First-principles data

DyZnAl intermetallic [#189]; SevenNet-l3i5 (machine-learned potential); G_Hill: 22.63 GPa; E_Hill: 61.31 GPa; elastic stiffness c11: 92.84 GPa; elastic stiffness c12: 51.49 GPa; elastic stiffness c13: 62.48 GPa; elastic stiffness c33: 96.80 GPa
NbNi7 [Fm-3m]; HSE06 hybrid DFT (remark: doubtful: the cells may be in different spin or electronic states, so their differences needn't come from the stated change); magnetic moment per atom: 0.61 Bohr magnetons per atom
TiV2TaSi4 (titanium vanadium tantalum silicide) [#25]; GGA-PBEsol (remark: doubtful); DOS within ~0.2 eV of EF: 0.595 states/eV per atom
Ge3ZnS4 [#166]; HSE06 hybrid DFT; electron effective mass: 0.15 mₑ
Al2CrTeO8 [Cmmm]; PET-OMat-S (machine-learned potential); incompressibility: 198 GPa
TiSn4C5 [P3m1]; PET-OMat-S (machine-learned potential) (remark: without LO-TO splitting); highest optical phonon frequency at Γ: 691 cm-1
rhombohedral barium bismuthate [#148], under uniaxial strain of -1% in the [0001] direction; GGA-PBEsol; mean atomic volume: 16.3 Å^3/atom [expt.: unstrained BaBiO3 (R-3): volume = 16.52 Å³/atom (diffraction)]
Mn3NbAg8 [P3m1], at 10 GPa; GGA-PBEsol; DOS within ~0.4 eV of EF: 0.756 states/eV per atom; spin polarisation in the vicinity of the Fermi level: -43.94 %; maximum spin magnetic moment on a single atom: 3.913 μ_B
InGa4P2As3 [#44]; PET-MAD-S 1.6 (machine-learned potential); lowest optical phonon frequency at Γ (imaginary shown as negative): 56.74 cm-1
EuCuSF [#129], under uniaxial strain of -1% in the [001] direction; r2SCAN meta-GGA; magnetic moment per atom: 1.75 Bohr magnetons per atom
Y2Ag2Al3 intermetallic [#12]; r2SCAN+rVV10; computed energy band gap: 0.00 eV
TaV2 intermetallic [#65]; GGA-PBEsol; DOS within ~0.2 eV of EF: 1.588 states/eV per atom
Fr2KGaCl6 [Fm-3m]; TPSSh; computed direct band gap: 4.489 eV; optical transition energy (median): 11.05 eV
Ti2N2O [#164]; r2SCAN+D3(BJ); electron effective mass: 0.68 mₑ
LaAu intermetallic [#194]; DFT-LDA (remark: doubtful: it relaxed to a cell whose proportions differ from the given one's by over 8%); mean atomic volume: 28.2 Å^3/atom
wurtzite aluminum nitride [#186], strained +2.25% in shear between [11-20] and [1-100]; HSE06 hybrid DFT; electron effective mass: 0.30 mₑ
B1 yttrium mononitride; MACE-MPA-0 (machine-learned potential); formation enthalpy: -1.75 eV per atom [expt.: formation enthalpy = -71.5 kcal/mol (fcc, 298 K)]
ReMo3S2Se4Te2 [#156]; rev-vdW-DF2; DOS within ~0.4 eV of EF: 0.246 states/eV per atom
Cr4ZrSe8 (chromium zirconium selenide) [#164]; GGA-PBEsol; formation enthalpy: -0.65 eV per atom
MgZnHg4S6 (magnesium zinc mercury sulfide) [#8]; HSE06 hybrid DFT; computed energy band gap: 1.35 eV
Sr2WTiO6 [C2/m]; GGA-PBEsol; mean atomic volume: 12.1 Å^3/atom
As4Se2S3 [C2/c]; r2SCAN-L; optical transition energy (median): 3.813 eV
Ca4N2Se [#63]; DFT-LDA; computed direct band gap: 1.042 eV
Ba2CdAuZn4 [Pm]; rMS-RPBEl (remark: doubtful: it includes the strain energy of another functional's geometry); formation enthalpy: -0.24 eV per atom
CaIn2Te4 (calcium indium telluride) [#97]; r2SCAN meta-GGA; computed direct band gap: 1.230 eV
Co2TiCu2 intermetallic [#166]; GGA-PBEsol; computed energy band gap: 0.00 eV
AlB4As5 [#44]; BEEF-vdW (remark: doubtful); electron effective mass: 0.33 mₑ
WTaPd4 intermetallic [#123]; SG4; elastic stiffness c33: 313.6 GPa; elastic stiffness c44: 120.9 GPa; ν_VRH: 0.328; speed of sound (longitudinal, polycrystalline): 4.848 km s⁻¹; polycrystalline transverse sound velocity: 2.453 km s⁻¹; Debye characteristic temperature from elastic data: 331.4 K
Mg4Pd3Cu [Cmmm]; HSE12s (remark: doubtful: it includes the strain energy of another functional's geometry); ΔE relative to the I4/mmm configuration: 0.601 meV atom⁻¹
YSeCl [#59]; DD-r2SCANH; computed energy band gap: 3.85 eV
Mn6PtPd intermetallic [#225]; PET-OMat-S (machine-learned potential); speed of sound (longitudinal, polycrystalline): 4.121 km s⁻¹; polycrystalline transverse sound velocity: 2.920 km s⁻¹; Debye characteristic temperature from elastic data: 408.7 K
ReCl4 [Cmmm]; DFT-LDA; magnetic moment per atom: 0.00 Bohr magnetons per atom